Ni<sub>2</sub>GeCl<sub>6</sub> (space group Pnnm) / r2SCAN+U+rVV10 / largest atomic moment: 1.67 μB / magnetisation: 0.00 T / lead of parallel spins over the best other order: -30 meV per magnetic atom
Mn<sub>2</sub>GeO<sub>6</sub> (space group P4<sub>2</sub>/mnm), transition: Néel / r2SCAN+U fit to orders / Curie-Weiss temperature by the fit to orders: -71 K / magnon bandwidth by the fit to orders: 13 meV / magnon speed by the fit to orders: 4.0 km/s
Co<sub>2</sub>TiGa (space group Fm-3m) / a learned potential, at 300 K with vibrations, on a structure that the potential relaxed and DFT didn't / volume at 300 K with vibrations by a learned potential: 12.36 Å³ per atom; vs expt.: volume 12.47 Å³/atom (diffraction)
Li10Cu2BN5 (space group P-3m1) / r²SCAN / density: 2.30 g/cm³ / energy above competing phases: 61 meV/atom / cohesive energy: 3.51 eV/atom